Calculated properties

When Zn$_{7}$S$_{5}$Se$_{2}$ (space group #119) is calculated with PBEsol+D3, the theoretical band gap is 2.00 eV. We ran GW (G₀W₀@PBE) on TiO$_{2}$ (space group #137) (fixed HfO$_{2}$ cell) and found that its theoretical band gap is 2.88 eV. Experiment gives TiO2 (TiO2(B)) a band gap of 3.0 eV (n-type). When Au$_{5}$Sn (space group #155) (-1% axial strain in the [11$\bar{2}$0] direction) is calculated with DFT (PBE), the theoretical band gap is 0.00 eV. Experimentally, unstrained Au5Sn (R32) has a band gap of 0 eV (a metal, no gap). We ran PW91 on thiospinel Sc$_{2}$MnS$_{4}$ and found that its theoretical band gap is 0.60 eV. We ran HSE06@PBE on SnSi2O6 (space group C2) (-0.75% biaxial strain in the (001) plane) and found that its theoretical band gap is 5.22 eV. When PbSrZr$_{2}$O$_{6}$ (space group #38) is calculated with HSE06@PBE, the theoretical band gap is 5.04 eV. We ran WC on hexagonal WSi$_{2}$ (+1% equibiaxial strain in (11$\bar{2}$0)) (remark: doubtful: the gap is so narrow that the bands may be crossed or inverted) and found that its theoretical band gap is 0.03 eV. Experiment gives WSi2 (hexagonal, P6222) a band gap of 0.4 eV (film, resistivity vs temperature). When Hf3Si3N8 (space group P-6) is calculated with HSE06@PBE, the theoretical band gap is 3.46 eV. We ran DFT (PBEsol) on NaMgGa$_{2}$Ge$_{2}$ (space group #156) and found that its theoretical band gap is 0.00 eV. We ran PBEsol+SOC on cubic LaAlO3 (space group Pm-3m) and found that its theoretical band gap is 3.35 eV. As measured, LaAlO3 (amorphous) has a band gap of 5.6 eV. We ran optB86b-vdW on Pb$_{2}$NbRuO$_{6}$ (space group #123) and found that its theoretical band gap is 0.00 eV. We ran DFT (PBE) on InGaAl8As10 (space group Cm) (-2% biaxial strain in the (100) plane) and found that its theoretical band gap is 1.12 eV. We ran DFT (PBE) on CsP$_{4}$F$_{13}$ (space group #82) (-2.25% axial strain in the [001] direction) and found that its theoretical band gap is 4.67 eV. We ran PBE0@PBE on lonsdaleite (C) (space group P63/mmc) (at 6 GPa) and found that its theoretical band gap is 4.94 eV. When C (diamond, Fd-3m) at ambient pressure is measured, the band gap is 5.4 eV (0 K). When ordered WS$_{1.5}$Te$_{0.5}$ (space group #44) (+0.5% axial strain in the [100] direction) is calculated with rev-vdW-DF2, the theoretical band gap is 0.26 eV. When SnO$_{2}$ (space group #180) is calculated with HSE03, the theoretical band gap is 3.41 eV. In experiments on SnO2 (phase not stated), the band gap is 3.5 eV (approximate value, undoped n-type). We ran rSCAN on SbBN$_{2}$ (space group #187) and found that its theoretical band gap is 0.00 eV. We ran HSE06@PBE on GaAl2P3 (space group P3m1) and found that its theoretical band gap is 2.26 eV. When Cu3Ni (space group I4/mmm) is calculated with WC, the theoretical band gap is 0.00 eV. When Cu0.75Ni0.25 (alloy, Fm-3m) is measured, the band gap is 0 eV (metallic, no gap). We ran hybrid DFT (HSE06) on SnZnO$_{2}$ (space group #6) (at p = 1.5 GPa) and found that its theoretical band gap is 0.94 eV. When GeSi3O8 (space group P321) (+1% biaxial strain in the (0001) plane) is calculated with GLLB-SC, the theoretical band gap is 7.86 eV. When cubic BaTiO3 (space group Pm-3m) (-3% biaxial strain in the (111) plane) is calculated with GW (G₀W₀@PBE), the theoretical band gap is 3.03 eV. As measured, unstrained BaTiO3 (Pm-3m) has a band gap of 3.41 eV (thermal gap from high-temperature equilibrium conductivity (above 600 C), conductivity minimum vs PO2). When BiTaO$_{4}$ (space group #2) (at p = 5 GPa) is calculated with r2SCAN+rVV10+SOC, the theoretical band gap is 2.92 eV. Experiment gives BiTaO4 (P-1) at ambient pressure a band gap of 2.77 eV (powder, UV-visible diffuse reflectance). When 4H-Si (space group P63/mmc) (+2% biaxial strain in the (11-20) plane) is calculated with PBE0, the theoretical band gap is 1.65 eV. Measurements on unstrained Si (diamond cubic, Fd-3m) find a band gap of 1.12 eV (300 K, absorptance spectroscopy with Tauc analysis). When MgCu$_{2}$ZnO$_{4}$ (space group #47) is calculated with DFT (PBE), the theoretical band gap is 0.00 eV. When Sb2SSeTe (space group R3m) (+1.5% biaxial strain in the (0001) plane, other dimensions held) is calculated with DFT-LDA, the theoretical band gap is 0.44 eV. We ran DFT-LDA on Zn$_{3}$In$_{2}$GeO$_{8}$ (space group #8) and found that its theoretical band gap is 0.75 eV. When GaNbO$_{4}$ (space group #119) is calculated with PBEsol0, the theoretical band gap is 3.88 eV. When Co2Pd2SiGe (space group P-6m2) is calculated with DFT (PBEsol) (remark: not the ground state), the theoretical band gap is 0.00 eV. When Sc2GaAlO6 (space group R3) (+3% biaxial strain in the (0001) plane) is calculated with HSEsol, the theoretical band gap is 5.93 eV. When GeSi7C8 (space group R3m) (-0.8% biaxial strain in the (0001) plane) is calculated with GFN1-xTB (tight binding), the theoretical band gap is 2.06 eV. When V6AlAs (space group Pm-3) is calculated with DFT (PBEsol), the theoretical band gap is 0.00 eV.